| Formula | Symmetry | Case | Theory | Remark | Result | experimental value |
|---|---|---|---|---|---|---|
| CuMn2O3 | I4/mmm | - | SevenNet-0 (machine-learned potential) | - | lowest zone-centre optic mode frequency (negative when imaginary) 86.49 cm-1 | - |
| Cu2Cd2N | P4/mmm | - | GGA-PBE | - | E_form 0.38 eV atom⁻¹ | - |
| Ca2CdGeO5 | Pmm2 | +3% shear strain between [100] and [001] | GGA-PBE | - | E(ε) − E(0) 0.414 meV per atom; shear stress 0.224 GPa | - |
| NbW2MoS8 | P3m1 | P = 2 GPa | rVV10 | doubtful | density of states N(E) averaged over approximately E_F ± 0.4 eV 0.187 states/eV per atom | - |
| HfWTi3C5 | R3m | +2% uniaxial deformation along [0001] | GGA-PBEsol | - | cell volume per atom 10.5 Å^3/atom | - |
| hexagonal WC | P-6m2 | - | AM05 | - | calculated band gap E_g 0.00 eV | band gap = 0 eV (a metal, no gap) |
| TaMnB4 | R3m | biaxially strained by -2% in the (0001) plane | MACE-MPA-0 (machine-learned potential) | - | cell volume per atom 8.6 Å^3/atom | - |
| Fe3Se4 (triiron tetraselenide) | C2/m | ↑↓↑↓ spin stacking of (010) planes | GGA-PBEsol | - | cell volume per atom 15.0 Å^3/atom | Fe3Se4 (C2/m): volume = 17.70 Å³/atom (diffraction) |
| ScTiH4 | R-3m | - | PET-MAD-S 1.6 (machine-learned potential) | - | G_H 64.99 GPa; E_VRH 162.4 GPa; elastic stiffness constant C11 202.9 GPa; elastic stiffness constant C12 62.60 GPa; elastic stiffness constant C13 59.19 GPa; elastic stiffness constant C33 206.3 GPa | - |
| GaAl7As8 | C2/m | -2.25% uniaxial strain along [100], other dimensions held | GGA-PBEsol | - | mean distance to the closest neighbouring atom 2.603 Å; minimum first-shell coordination distance d_min of Al 2.593 Å; longest center-to-vertex distance in the Al coordination polyhedron 2.928 Å | - |
| WSTe | R3m | P = 4 GPa | PBE+D3(BJ) | - | cell length a 3.288 Å; c 18.67 Å; mass per unit volume 9.793 g/cm^3; mean distance to the closest neighbouring atom 2.508 Å; minimum first-shell coordination distance d_min of Te 2.704 Å; longest center-to-vertex distance in the Te coordination polyhedron 2.704 Å | - |
| Cr2SbTe | P-6m2 | biaxially strained by -1.2% in the (0001) plane | DFT-LDA | - | total magnetic moment per atom 1.62 μB/atom | - |